Experimentally, unstrained In2O3 (cubic bixbyite, Ia-3) has a band gap of 2.9 eV. TASK gives bixbyite In2O3 (Ia-3) (+2.4% biaxial strain in the (001) plane) a calculated smallest direct gap of 2.438 eV.

optPBE-vdW gives V2NiSi2 (Immm) a density of states within about 0.2 eV of the Fermi level of 0.549 states/eV per atom.

PET-OMAD-S (machine-learned potential) predicts that HfSn2PtS8 (C2/m) ((100) biaxial strain, ε = +3%) has a lowest optical phonon at the zone centre (negative if imaginary) of 18.34 cm⁻¹.

In the lab, TaAl3 (I4/mmm) shows a density of 6.9 g/cm³. DFT-r2SCAN gives TaAl3 (Pm-3m) a density of 6.955 g/cm³, a mean distance to the nearest neighbour of 2.807 Å, a lattice constant a of 3.969 Å and a mean distance from the Ta site to its 12 nearest neighbours of 2.807 Å.

SevenNet-l3i5+D3(BJ) (machine-learned potential) predicts that Sn3S2Se4 (P3m1) (+1% uniaxial strain along [0001]) (remark: without LO-TO splitting) has a highest zone-center phonon frequency of 298 cm⁻¹.

DFT-r2SCAN predicts that CsKMnF2Cl4 (I-4m2) has a formation energy of -2.14 eV per atom.

HSEsol predicts that VWCN (Pmn21) has a calculated band gap of 0.00 eV.

DFT-r2SCAN gives RbNaPH (P3m1) (on the lattice of KNaPH) a mean distance to the nearest neighbour of 2.172 Å and a mean distance from the Rb site to its 3 nearest neighbours of 2.954 Å.

MACE-MPA-0 (machine-learned potential) gives Fe6TlGe (P4/mmm) a lowest optical phonon at the zone centre (negative if imaginary) of 76.06 cm⁻¹.

PET-OMat-S (machine-learned potential) predicts that LaCu3Ge (Cm) has a formation energy of -0.34 eV per atom.

DFT-HSE06 gives In2GaAuO6 (P-1) a formation energy of -1.23 eV per atom.

optB88-vdW predicts that Nb2W (C2/m) has a calculated band gap of 0.00 eV.

DFT-HSE06 predicts that hcp Pd (P63/mmc) has a density of states within about 0.4 eV of the Fermi level of 1.377 states/eV per atom.

PET-OMat-S (machine-learned potential) gives Ga3Al3N4As2 (P3m1) a shear modulus (Hill average) of 58.19 GPa, a Young's modulus (Hill average) of 148.3 GPa, an elastic constant C11 of 180.0 GPa, an elastic constant C12 of 69.82 GPa, an elastic constant C13 of 60.13 GPa and an elastic constant C33 of 252.6 GPa.

DFT-HSE06 predicts that SrFeCoSi2 (I-4m2) ((001) biaxial strain, ε = +0.75%) has a calculated band gap of 0.00 eV.

DFT-PBEsol gives Lu2ScInN4 (P4/mmm) a formation energy of -1.41 eV per atom.

DFT-PBEsol gives ThCr2Si2-type ScCo2Si2 a resistivity at 300 K of 16.4 μΩ cm.

DFT-PBEsol predicts that CaCoMnGe2 (I-4m2) (+0.5% biaxial strain in the (001) plane) has a lowest optical phonon at the zone centre (negative if imaginary) of 116.6 cm⁻¹.

Experimentally, Al2Pt (Fm-3m) has a formation enthalpy of -252 kJ/mol (quoted from the de Boer and Pretorius compilations). DFT-HSE06 predicts that Al2Pt (I4/mcm) has a formation energy of -0.81 eV per atom.

DFT-HSE06 gives MoIn (P21/m) a calculated band gap of 0.00 eV.

DFT-r2SCAN predicts that Zr4As3PTe2Se2 (P1) has a formation energy of -1.12 eV per atom.

In experiments on InSb (P63mc), a = 4.571, c = 7.522 Å (nanostructure, X-ray diffraction). In experiments on unstrained InSb (F-43m), the density is 5.775 g/cm³ (298 K). DFT-r2SCAN gives wurtzite InSb (P63mc) (+0.75% uniaxial strain along [0001]) a lattice constant a of 4.617 Å, a lattice constant c of 7.667 Å, a density of 5.551 g/cm³, a mean distance to the nearest neighbour of 2.839 Å, a shortest distance from Sb to its first shell of neighbours of 2.839 Å and a longest distance from Sb to its first shell of neighbours of 2.857 Å.

SevenNet-0 (machine-learned potential) predicts that Mg2CdTeSe2 (Cc) has a transverse speed of sound in a polycrystal of 1.846 km/s and an elastic Debye temperature of 198.7 K.

When unstrained MgAl2O4 (Fd-3m) is measured, the volume is 9.42 Å³/atom (diffraction). MACE-MPA-0 (machine-learned potential) predicts that MgAl2O4 spinel (+2% uniaxial strain parallel to [110]) has a volume of 9.8 Å³ per atom.

DFT-r2SCAN predicts that BaSr3Te4 (Cmmm) has a density of 4.811 g/cm³, a mean distance to the nearest neighbour of 3.370 Å, a lattice constant a of 9.618 Å, a lattice constant b of 13.60 Å, a lattice constant c of 4.807 Å and a mean distance from the Sr site to its 6 nearest neighbours of 3.380 Å.

DFT-r2SCAN predicts that MoCo5RhGa (Pmmm) (remark: doubtful) has a volume of 11.9 Å³ per atom.

DFT-r2SCAN gives MnPd2PtO6 (Cmmm) ((001) biaxial strain, ε = +1.5%) a longest distance from O to its first shell of neighbours of 2.119 Å and a strain normal to the (001) plane of -2.135 %.

PET-OMat-S (machine-learned potential) gives CsKH2S2 (Pm) ((100) biaxial strain, ε = -2%) a volume of 28.3 Å³ per atom.

DFT (LDA) gives In3GaN4 (P3m1) a volume of 14.3 Å³ per atom.

DFT-PBEsol predicts that ZnSiN2 (P3m1) (+1.5% axial strain along [11-20] at fixed cross-section) (remark: without LO-TO splitting) has a highest zone-center phonon frequency of 993 cm⁻¹.

PET-OMat-S (machine-learned potential) predicts that AlBP2 (Pmn21) (+0.75% uniaxial strain parallel to [100]) has a volume of 16.0 Å³ per atom.

DFT-HSE06 predicts that CsZn4BiAs2 (P4/mmm) (P = 2 GPa) (remark: doubtful) has a calculated band gap of 0.24 eV.